Simulation summary

[mBEEF] orthorhombic SrPd2Al(010) surface (space group Pmmn, no. 59), 10.3 Å film (remark: doubtful: it includes the strain energy of another functional's geometry): γ_surf = 1.05 J m⁻²
[r2SCAN] Mg3CrPt12 (space group P4/mmm): average DOS within approximately ±0.4 eV of the Fermi level = 0.814 states/eV per atom, spin polarization around the Fermi energy = 12.16 %, largest single-site spin moment (m_max) = 3.115 Bohr magnetons
[PBEsol] Ruddlesden–Popper NaPrTiO4: a = 3.711 Å, unit-cell parameter c = 12.90 Å, density ρ = 5.153 g cm⁻³, mean nearest-neighbor separation = 2.014 Å, minimum nearest-neighbour distance = 1.749 Å [measured: a = 3.769, c = 12.94 Å]
[PBEsol+DMFT] rhombohedral CoNi3 (space group R-3m, no. 166): maximum long-time d-shell magnetic moment in the paramagnetic phase = 0.938 Bohr magnetons, maximum instantaneous local moment of a d shell = 1.656 Bohr magnetons, effective mass enhancement = 2.251
[HSE06] tetragonal PdNiP(100) surface (space group P4/nmm, no. 129), 10.7 Å film: average DOS within approximately ±0.2 eV of the Fermi level = 0.209 states/eV per atom
[r2SCAN] hexagonal Y10Sn3Te3 (space group P-62m, no. 189): a = 9.011 Å, unit-cell parameter c = 6.337 Å
[PBEsol] orthorhombic IrW3O8 (space group Immm, no. 71): average DOS within approximately ±0.4 eV of the Fermi level = 0.487 states/eV per atom
[LDA] SrAu11Cu (space group P-1) (remark: doubtful): average DOS within approximately ±0.4 eV of the Fermi level = 0.250 states/eV per atom
[r2SCAN] cubic Ni3CuAl4 (space group Im-3m, no. 229), neutral vacant copper site, 32-atom cell: mean radial displacement of the defect's first coordination shell (positive outward) = -0.073 Å, largest host-atom relaxation distance = 0.073 Å
[rVV10] MoSSe (space group R3m), sheet, 4 layers: calculated bandgap energy = 0.63 eV [measured: MoSSe (P3m1): band gap = 1.96 eV (film, 1 layer, 13 K, scanning tunnelling spectroscopy)]
[mBEEF] lanthanum dititanate (La2Ti2O7), (110) slab, about 12 Å thick (on the ordered crystal's own axes): calculated lowest direct band-gap energy E_dir = 4.421 eV
[vdW-DF-C09] monoclinic MgZr4Se8 (space group C2/m, no. 12), sulfur substituting for selenium (site 1 of 3), 1 in 16: average DOS within approximately ±0.4 eV of the Fermi level = 0.413 states/eV per atom